{"formula": "wolframite nickel tungstate", "case": "(010) slab, 11.2 Å film", "xc": "GGA-PBEsol", "remark": "not the ground state", "E_vac − E_CBM [eV]": 6.82}
{"formula": "hexagonal dihafnium selenide", "sg": "P63/mmc", "xc": "GGA-PBEsol", "formation energy from the elements [eV/atom]": -0.86}
{"formula": "hexagonal Mg4Ir2GeSi", "sg": "P-6m2", "case": "(11-20) slab, 4.2 Å film", "xc": "PET-OMat-S (machine-learned potential)", "surface formation energy [J/m²]": 1.09}
{"formula": "orthorhombic Ca2Pt3PdZn4", "sg": "C222", "case": "copper dopant on a zinc site (CuZn) (site 2 of 3), 1 in 12", "xc": "r2SCAN+SOC", "average DOS within approximately ±0.4 eV of the Fermi level [states/eV per atom]": 0.272}
{"formula": "monoclinic In5P2As3", "sg": "C2", "case": "(100) slab, 19.0 Å film", "xc": "r²SCAN", "E_vac − E_CBM [eV]": 3.85}
{"formula": "rhombohedral V3Cr4", "sg": "R3m", "case": "(11-20) slab, 10.1 Å film", "xc": "SevenNet-l3i5 (machine-learned potential)", "surface formation energy [J/m²]": 3.09}
{"formula": "scheelite-type scandium vanadate", "sg": "I41/a", "case": "(001) slab, 7.9 Å film", "xc": "HSE", "calculated smallest direct gap [eV]": 4.143, "observed": "bulk ScVO4 (I41/amd): optical gap 3.49 eV (77 K, lowest band of the luminescence excitation spectrum)"}
{"formula": "LaPtPdGa2", "sg": "P4/nmm", "case": "(100) surface, 8.6 Å film", "xc": "r2SCAN+SOC", "remark": "doubtful: it includes the strain energy of another functional's geometry", "surface formation energy [J/m²]": 1.21}
{"formula": "triclinic Li4TeO5", "sg": "P-1", "case": "magnesium dopant on a lithium site (MgLi) (site 2 of 5), 1 in 16", "xc": "rev-vdW-DF2", "remark": "doubtful: it includes the strain energy of another functional's geometry", "substitution energy E_sub [eV]": -0.94}
{"formula": "In3Ga5Se4S4", "sg": "P1", "case": "P substituting for S (site 2 of 4), 1 in 8", "xc": "rVV10", "remark": "doubtful: the moment doesn't fit the electron count, so bands are partly filled on this k-mesh", "net spin magnetisation per cell [μ_B]": 0.555, "largest atomic spin magnetic moment [μ_B]": 0.079}
{"formula": "FrLuS2", "sg": "P63/mmc", "xc": "r²SCAN", "calculated largest spacing between adjacent energy levels near the Fermi level [eV]": 2.321, "calculated energy gap between occupied and unoccupied states [eV]": 2.321}
{"formula": "Pt8In2P", "sg": "P4/mmm", "case": "neutral P-on-Pt antisite (site 3 of 3), 33-atom cell", "xc": "GGA-PBEsol", "average DOS within approximately ±0.4 eV of the Fermi level [states/eV per atom]": 0.359}
{"formula": "orthorhombic zinc metavanadate", "sg": "Amm2", "case": "neutral oxygen vacancy (Vac_O) (1-fold site), 36-atom cell", "xc": "r²SCAN", "remark": "doubtful", "largest atomic spin magnetic moment [μ_B]": 0.964}
{"formula": "BaZnGa", "sg": "Pnma", "case": "neutral Zn vacancy, 24-atom cell, from the pure elements", "xc": "r²SCAN", "defect formation energy [eV]": 0.81}
{"formula": "tetragonal ZrPd4Zn5", "sg": "P4/mmm", "xc": "HSE12s", "average DOS within approximately ±0.2 eV of the Fermi level [states/eV per atom]": 0.322}
{"formula": "tetragonal plutonium oxybromide", "sg": "P4/nmm", "case": "(100) slab, 8.1 Å film", "xc": "optPBE-vdW", "remark": "doubtful", "vacuum work function [eV]": 3.79}
{"formula": "tetragonal MnIr8", "sg": "I4/mmm", "case": "ruthenium dopant on an iridium site (RuIr) (next to 10 Ir and 2 Mn), 1 in 24", "xc": "optPBE-vdW", "average DOS within approximately ±0.4 eV of the Fermi level [states/eV per atom]": 0.901, "DOS spin polarization near EF [%]": 3.87, "largest atomic spin magnetic moment [μ_B]": 2.055}
{"formula": "trigonal In3SeF7", "sg": "P3m1", "xc": "OFR2", "calculated smallest direct gap [eV]": 2.885}
{"formula": "tetragonal BaNi4Au8", "sg": "I4/mmm", "case": "neutral oxygen interstitial defect (O_i), 26-atom cell", "xc": "HSE", "average DOS within approximately ±0.4 eV of the Fermi level [states/eV per atom]": 0.426}
{"formula": "tetragonal Pd5Au4Bi", "sg": "P4/mmm", "xc": "HSE", "calculated electronic band gap [eV]": 0.00}
{"formula": "tetragonal ScNb2Si2", "sg": "P4/mbm", "case": "(100) slab, 17.1 Å film", "xc": "HSE", "vacuum work function [eV]": 3.81}
{"formula": "monoclinic TiV3B4", "sg": "Cm", "xc": "r²SCAN", "mass density [g/cm3]": 5.415, "average nearest-neighbor distance ⟨dNN⟩ [Å]": 2.019, "lattice parameter a [Å]": 6.157, "lattice constant b [Å]": 5.967, "lattice constant c [Å]": 4.353, "conventional unit-cell parameter β [deg]": 110.7}
{"formula": "orthorhombic Pt2GeSn", "sg": "Pmmn", "case": "(001) slab, 13.7 Å film", "xc": "r2SCAN+rVV10", "average DOS within approximately ±0.2 eV of the Fermi level [states/eV per atom]": 0.352}
{"formula": "Nb4Au", "sg": "C2/m", "case": "(100) surface, 20.2 Å film", "xc": "mBEEF", "vacuum work function [eV]": 3.48}